{"compound": "NiScSi₂Ti", "space_group": "C2/m", "system": "(31-1) slab, no spin", "method": "DFT (r2SCAN)", "work function φ [eV]": 4.10}
{"compound": "La₂PtSi₂", "space_group": "C2/m", "method": "DFT (r2SCAN)", "shear modulus G [GPa]": 41, "Young's modulus (Y) [GPa]": 104}
{"compound": "GdHg₁₀LiS₈Se₄", "space_group": "P1", "method": "hybrid DFT (HSE06)", "calculated E_g [eV]": 0.76}
{"compound": "C₃Ca₃P₂Sr₂", "space_group": "Pnma", "method": "DFT (r2SCAN)", "heat of formation [eV per atom]": -0.76}
{"compound": "Be2GeO4", "space_group": "R-3", "method": "hybrid DFT (HSE06)", "heat of formation [eV per atom]": -2.39}
{"compound": "AsHf₆N₁₂Zr₇", "space_group": "P-6m2", "method": "r2SCAN, harmonic", "r2SCAN-calculated lowest optical vibrational frequency at Γ (minus sign for imaginary modes) [1/cm]": 36, "max. phonon frequency at q = 0 (r2SCAN, without NAC) [1/cm]": 583, "r2SCAN frequency of the softest cell-doubling mode (imaginary shown as negative) [1/cm]": 18, "frequency of the leading phonon instability in r²SCAN (negative, 0 if no mode is unstable) [1/cm]": 0, "maximum phonon frequency (r2SCAN) [1/cm]": 583, "mean vibrational frequency from the r²SCAN functional [1/cm]": 332}
{"compound": "BiHf5Si5BO24", "space_group": "Imm2", "method": "r2SCAN+rVV10", "cell volume per atom [A^3/atom]": 10.6}
{"compound": "Bi8Ge6O23(O2)", "space_group": "P1", "method": "HSEsol", "heat of formation [eV per atom]": -1.45}
{"compound": "B₆Sb", "space_group": "P-3m1", "method": "DFT (r2SCAN)", "heat of formation [eV per atom]": 0.13}
{"compound": "aluminum arsenide", "method": "r2SCANh", "total magnetic moment per atom [μ_B/atom]": 0.00}
{"compound": "HoErReB6", "space_group": "Pbam", "method": "r2SCAN+rVV10", "cell volume per atom [A^3/atom]": 10.6}
{"compound": "C₃Ta₃W₄", "space_group": "I4/mmm", "method": "DFT (r2SCAN)", "K_0 [GPa]": 325}
{"compound": "KPt₄Y", "space_group": "R-3m", "method": "DFT-PBEsol", "surface energy for the energetically favored orientation and termination [J/m2]": 0.45, "work function of the most stable termination of the lowest-energy surface [eV]": 1.55}
{"compound": "CuRbSe", "space_group": "Pnma", "method": "r2SCAN+rVV10", "shear modulus G [GPa]": 9, "Young's modulus (Y) [GPa]": 23}
{"compound": "ClGaTe", "space_group": "Pnnm", "method": "DFT (r2SCAN)", "total magnetic moment per atom [μ_B/atom]": 0.00}
{"compound": "MoCrB2", "space_group": "I41md", "system": "(001) surface, no spin", "method": "DFT (LDA)", "surface energy per unit area [J/m2]": 3.54}
{"compound": "Ti10O19", "space_group": "C2/m", "method": "DFT (r2SCAN)", "cell volume per atom [A^3/atom]": 11.3}
{"compound": "tricobalt tetraselenide", "space_group": "P-3m1", "method": "r2SCAN+rVV10", "cell volume per atom [A^3/atom]": 16.4, "expt.": "Co3Se4 (C2/m): volume = 16.40 Å³/atom (diffraction)"}
{"compound": "NdAc7O8Te4", "space_group": "P21/m", "method": "DFT (r2SCAN)", "remark": "4f moments left out", "total magnetic moment per atom [μ_B/atom]": 0.00}
{"compound": "S₈Zr₂₁", "space_group": "I4/m", "method": "DFT (r2SCAN)", "shear modulus G [GPa]": 58, "Young's modulus (Y) [GPa]": 150}
{"compound": "MoO₅Th₂", "space_group": "I4/m", "system": "neutral O monovacancy (V_O), O-rich", "method": "DFT (r2SCAN)", "energy of formation [eV]": 5.72}
{"compound": "Be24Hf23Zr2Te24", "space_group": "Pmm2", "method": "r2SCAN+rVV10", "shear modulus G [GPa]": 24, "Young's modulus (Y) [GPa]": 62}
{"compound": "HgMnO₃", "space_group": "P-1", "method": "r2SCAN+U", "shear modulus G [GPa]": 36, "Young's modulus (Y) [GPa]": 98}
{"compound": "NaPSr", "space_group": "F-43m", "method": "DFT (r2SCAN)", "density ρ [g/cc]": 2.70, "cohesive energy [eV per atom]": 3.06}